Simulation summary

According to DFT (r2SCAN), NiScLiSi in F-43m has a lattice constant a of 5.938 Å, a density of 4.399 g/cm³ and a mean distance to the nearest neighbour of 2.571 Å. According to DFT (r2SCAN), Pt<sub>4</sub>Rh<sub>3</sub> in Immm has a lattice constant a of 2.749 Å, a lattice constant b of 3.878 Å, a lattice constant c of 19.26 Å, a density of 17.62 g/cm³, a mean distance to the nearest neighbour of 2.732 Å and a shortest distance from Rh to its first shell of neighbours of 2.725 Å. According to DFT (PBEsol), Na2ScInCl6 in R3 (+1.5% uniaxial strain along [1-100]) has a lattice constant a of 7.153 Å, a lattice constant c of 36.27 Å, a density of 2.624 g/cm³, a mean distance to the nearest neighbour of 2.597 Å, a shortest distance from Na to its first shell of neighbours of 2.707 Å and a longest distance from Na to its first shell of neighbours of 2.982 Å. Experiment gives Al2MgO4 (Cmcm) a = 2.798, b = 9.253, c = 9.446 Å (single crystal, single-crystal X-ray diffraction, on the paper's own axes). Experiment gives Al2MgO4 (spinel, Fd-3m) a density of 3.6 g/cm³ (298 K). According to DFT (PBEsol), calcium titanate-type Al<sub>2</sub>MgO<sub>4</sub> has a lattice constant a of 2.782 Å, a lattice constant b of 9.192 Å, a lattice constant c of 9.382 Å, a density of 3.938 g/cm³ and a mean distance to the nearest neighbour of 1.904 Å. According to r²SCAN+D3(BJ), C2H9N4O4As in Cc (at 1.5 GPa) has a lattice constant a of 6.591 Å, a density of 2.245 g/cm³, a mean distance to the nearest neighbour of 1.160 Å, a shortest distance from N to its first shell of neighbours of 1.012 Å and a longest distance from N to its first shell of neighbours of 1.037 Å. At the DFT (PBEsol) level, Ga<sub>3</sub>PAs<sub>2</sub> in C2/m (C2/m site ordering, fraction of unlike pairs = 56%) shows a lattice constant a of 6.343 Å, a lattice constant b of 11.22 Å, a lattice constant c of 3.654 Å, a density of 6.029 g/cm³ and a mean distance to the nearest neighbour of 2.575 Å. According to rev-vdW-DF2, BiH<sub>3</sub> in Ama2 (remark: doubtful) has a lattice constant a of 7.415 Å and a lattice constant b of 7.602 Å. At the DFT (r2SCAN) level, ordered Mg<sub>0.2</sub>Zn<sub>0.8</sub>Se<sub>0.4</sub>Te<sub>0.6</sub> in R3m (uniaxially strained by +1% along [11-20]) shows a lattice constant a of 4.234 Å, a lattice constant c of 52.19 Å, a density of 5.046 g/cm³, a mean distance to the nearest neighbour of 2.558 Å, a shortest distance from Se to its first shell of neighbours of 2.453 Å and a longest distance from Se to its first shell of neighbours of 2.557 Å. At the r²SCAN+rVV10 level, NbHfSe<sub>2</sub>Te<sub>2</sub> in C2/m (+1% isotropic strain within the (100) plane) shows a lattice constant a of 14.59 Å, a lattice constant b of 3.726 Å, a lattice constant c of 6.520 Å, a density of 7.096 g/cm³, a mean distance to the nearest neighbour of 2.701 Å and a shortest distance from Nb to its first shell of neighbours of 2.638 Å. In experiments on Ni3La4O8 (I4/mmm) at ambient pressure, a = 3.97, c = 26.092 Å (single crystal, 295 K, synchrotron single-crystal XRD). According to DFT (r2SCAN), T′-Ni<sub>3</sub>La<sub>4</sub>O<sub>8</sub> (at a pressure of 4 GPa) has a lattice constant a of 3.906 Å, a lattice constant c of 25.94 Å, a density of 7.211 g/cm³, a mean distance to the nearest neighbour of 2.129 Å, a shortest distance from Ni to its first shell of neighbours of 1.953 Å and a longest distance from Ni to its first shell of neighbours of 1.954 Å. According to DFT (r2SCAN), Sn<sub>2</sub>Ag<sub>5</sub> in P-1 (-1.6% isotropic strain within the (010) plane) has a lattice constant a of 5.047 Å, a lattice constant b of 5.276 Å, a lattice constant c of 5.344 Å, a density of 9.551 g/cm³, a mean distance to the nearest neighbour of 2.873 Å and a shortest distance from Ag to its first shell of neighbours of 2.823 Å. In experiments on Al2W (P6422) at ambient pressure, a = 4.742, c = 6.606 Å (X-ray diffraction). At the DFT (r2SCAN) level, Al<sub>2</sub>W in P6<sub>4</sub>22 (at a pressure of 6 GPa) shows a lattice constant a of 4.774 Å, a lattice constant c of 6.696 Å, a density of 8.965 g/cm³, a mean distance to the nearest neighbour of 2.620 Å, a shortest distance from Al to its first shell of neighbours of 2.620 Å and a longest distance from Al to its first shell of neighbours of 2.778 Å. In the lab, Cu2ZnGeS4 (I-4) shows a = 5.342, c = 10.51 Å (X-ray diffraction). In the lab, Cu2ZnGeS4 (tetragonal) shows a density of 4.3561 g/cm³ (from lattice parameters, X-ray). At the DFT (r2SCAN) level, kesterite Cu2ZnGeS4 in I-4 shows a lattice constant a of 5.307 Å, a lattice constant c of 10.52 Å, a density of 4.409 g/cm³, a mean distance to the nearest neighbour of 2.273 Å, a shortest distance from Cu to its first shell of neighbours of 2.281 Å and a longest distance from Cu to its first shell of neighbours of 2.304 Å. According to DFT (PBEsol), In<sub>2</sub>Hf<sub>2</sub>C in R-3m has a lattice constant a of 3.300 Å, a lattice constant c of 30.20 Å, a density of 10.47 g/cm³ and a mean distance to the nearest neighbour of 2.466 Å. As measured, unstrained GaTi2C (P63/mmc) has a = 3.063, c = 13.312 Å (single crystal, X-ray diffraction). According to DFT (r2SCAN), GaTi<sub>2</sub>C MAX phase in P6<sub>3</sub>/mmc (uniaxially strained by -2.4% along [0001]) has a lattice constant a of 3.085 Å, a lattice constant c of 13.04 Å, a density of 5.482 g/cm³, a mean distance to the nearest neighbour of 2.277 Å, a shortest distance from Ga to its first shell of neighbours of 2.776 Å and a longest distance from Ga to its first shell of neighbours of 3.085 Å. At the DFT (PBEsol) level, Mo6MnFeAl4C4 in Cm (+0.8% uniaxial strain along [010]) shows a lattice constant a of 26.48 Å, a lattice constant b of 2.995 Å, a lattice constant c of 5.135 Å, a density of 7.004 g/cm³, a mean distance to the nearest neighbour of 2.201 Å and a shortest distance from Mn to its first shell of neighbours of 1.933 Å.